Computed values

Crystal & Symmetry & expt. & Method & Remark & Result \\
\hline
BaVF4 (barium vanadium fluoride) & #63 & - & r2SCAN+U & - & band gap pressure coefficient 118 meV/GPa; calculated ∂Eg/∂(ln V) -5.12 eV; calculated rate of change of the minimum vertical gap with the natural logarithm of volume -5.44 eV; logarithmic volume derivative of the magnetic moment 0.02; bulk modulus 43.3 GPa \\
ZnBeTe2 & Pna21 & - & r2SCAN+rVV10 & - & band gap pressure coefficient -26.4 meV/GPa; calculated ∂Eg/∂(ln V) 1.48 eV; calculated rate of change of the minimum vertical gap with the natural logarithm of volume 1.48 eV; bulk modulus 56.2 GPa \\
BaAg2SiSe4 & #121 & - & r2SCAN+rVV10 & - & band gap pressure coefficient -16.6 meV/GPa; calculated ∂Eg/∂(ln V) 0.75 eV; calculated rate of change of the minimum vertical gap with the natural logarithm of volume 2.92 eV; bulk modulus 45.3 GPa \\
C8H10CdCl2N4 & #7 & - & r2SCAN+rVV10 & - & band gap pressure coefficient -337 meV/GPa; calculated ∂Eg/∂(ln V) 4.41 eV; calculated rate of change of the minimum vertical gap with the natural logarithm of volume 4.41 eV; bulk modulus 13.1 GPa \\
Mn3CrSn2(PO4)6 & P1 & - & r2SCAN+U & - & band gap pressure coefficient 6.2 meV/GPa; calculated ∂Eg/∂(ln V) -0.85 eV; calculated rate of change of the minimum vertical gap with the natural logarithm of volume -0.71 eV; logarithmic volume derivative of the magnetic moment 0.09; bulk modulus 137 GPa \\
Mg2AlSbO6 & R3 & - & r2SCAN & - & band gap pressure coefficient 48.9 meV/GPa; calculated ∂Eg/∂(ln V) -9.48 eV; calculated rate of change of the minimum vertical gap with the natural logarithm of volume -9.64 eV; bulk modulus 194 GPa \\
Na8TiAs4 (sodium titanium arsenide) & #227 & - & r2SCAN & - & band gap pressure coefficient 37.4 meV/GPa; calculated ∂Eg/∂(ln V) -1.03 eV; calculated rate of change of the minimum vertical gap with the natural logarithm of volume -3.37 eV; bulk modulus 27.5 GPa \\
YMoN3 (yttrium molybdenum nitride) & #63 & - & r2SCAN & - & band gap pressure coefficient -6.6 meV/GPa; calculated ∂Eg/∂(ln V) 0.99 eV; calculated rate of change of the minimum vertical gap with the natural logarithm of volume 2.04 eV; bulk modulus 151 GPa \\
ZnNi9O10 (zinc nickel oxide) & #2 & - & r2SCAN+U & - & band gap pressure coefficient 27.1 meV/GPa; calculated ∂Eg/∂(ln V) -5.71 eV; logarithmic volume derivative of the magnetic moment 0.12; bulk modulus 211 GPa \\
palladous bromide & #15 & - & r2SCAN+rVV10 & - & band gap pressure coefficient -84.7 meV/GPa; calculated ∂Eg/∂(ln V) 1.30 eV; calculated rate of change of the minimum vertical gap with the natural logarithm of volume 0.85 eV; bulk modulus 15.4 GPa \\
GdAsTe & #62 & - & r2SCAN+rVV10 & - & band gap pressure coefficient -0.5 meV/GPa; calculated ∂Eg/∂(ln V) 0.03 eV; calculated rate of change of the minimum vertical gap with the natural logarithm of volume -0.40 eV; logarithmic volume derivative of the magnetic moment 0.02; bulk modulus 69.7 GPa \\
V4OF11 & P1 & - & r2SCAN+U & - & band gap pressure coefficient -15.6 meV/GPa; calculated ∂Eg/∂(ln V) 0.40 eV; logarithmic volume derivative of the magnetic moment 0.03; bulk modulus 25.4 GPa \\
C5H9N2O8Sm & #20 & - & r2SCAN+rVV10 & 4f levels left out & band gap pressure coefficient -21.0 meV/GPa; calculated ∂Eg/∂(ln V) 0.74 eV; calculated rate of change of the minimum vertical gap with the natural logarithm of volume 0.27 eV; bulk modulus 35.0 GPa \\
tin(II) oxide & #31 & SnO (P4/nmm): bulk modulus = 35 GPa (powder, energy-dispersive X-ray diffraction under pressure) & r2SCAN+rVV10 & - & band gap pressure coefficient -136 meV/GPa; calculated ∂Eg/∂(ln V) 2.24 eV; calculated rate of change of the minimum vertical gap with the natural logarithm of volume 2.34 eV; bulk modulus 16.5 GPa \\
C7H5O2I & #4 & - & r2SCAN+rVV10 & - & band gap pressure coefficient -157 meV/GPa; calculated ∂Eg/∂(ln V) 2.01 eV; calculated rate of change of the minimum vertical gap with the natural logarithm of volume 1.85 eV; bulk modulus 12.8 GPa \\
YOF & Pnma & - & r2SCAN & - & band gap pressure coefficient 30.7 meV/GPa; calculated ∂Eg/∂(ln V) -3.95 eV; calculated rate of change of the minimum vertical gap with the natural logarithm of volume -3.95 eV; bulk modulus 129 GPa \\
ZnMoO4 & C2/c & - & r2SCAN+rVV10 & - & band gap pressure coefficient -74.5 meV/GPa; calculated ∂Eg/∂(ln V) 3.11 eV; calculated rate of change of the minimum vertical gap with the natural logarithm of volume 3.70 eV; bulk modulus 41.7 GPa \\
BaPt2P3 & P21/c & - & r2SCAN & - & band gap pressure coefficient 3.3 meV/GPa; calculated ∂Eg/∂(ln V) -0.29 eV; calculated rate of change of the minimum vertical gap with the natural logarithm of volume 0.19 eV; bulk modulus 89.1 GPa \\
Ca3B2S6 & #15 & - & r2SCAN & - & band gap pressure coefficient -33.8 meV/GPa; calculated ∂Eg/∂(ln V) 1.51 eV; calculated rate of change of the minimum vertical gap with the natural logarithm of volume 1.64 eV; bulk modulus 44.6 GPa \\
La3Ga5SnO14 (lanthanum gallium tin oxide) & #150 & - & r2SCAN & - & band gap pressure coefficient 38.6 meV/GPa; calculated ∂Eg/∂(ln V) -5.27 eV; calculated rate of change of the minimum vertical gap with the natural logarithm of volume -5.10 eV; bulk modulus 137 GPa \\
BaMoTeO5F2 & #14 & - & r2SCAN & - & band gap pressure coefficient -57.2 meV/GPa; calculated ∂Eg/∂(ln V) 2.13 eV; calculated rate of change of the minimum vertical gap with the natural logarithm of volume 2.13 eV; bulk modulus 37.3 GPa \\
BiNbF10 (bismuth niobium fluoride) & #2 & - & r2SCAN+rVV10 & - & band gap pressure coefficient -55.1 meV/GPa; calculated ∂Eg/∂(ln V) 0.84 eV; calculated rate of change of the minimum vertical gap with the natural logarithm of volume 0.85 eV; bulk modulus 15.2 GPa \\
LaRhTeO6 & #163 & - & r2SCAN & - & band gap pressure coefficient 21.1 meV/GPa; calculated ∂Eg/∂(ln V) -3.06 eV; calculated rate of change of the minimum vertical gap with the natural logarithm of volume -2.99 eV; bulk modulus 145 GPa \\
Ce2PdS4 (cerium palladium sulfide) & #43 & - & r2SCAN & - & band gap pressure coefficient 20.0 meV/GPa; calculated ∂Eg/∂(ln V) -1.40 eV; calculated rate of change of the minimum vertical gap with the natural logarithm of volume -1.41 eV; logarithmic volume derivative of the magnetic moment 17.8; bulk modulus 70.1 GPa \\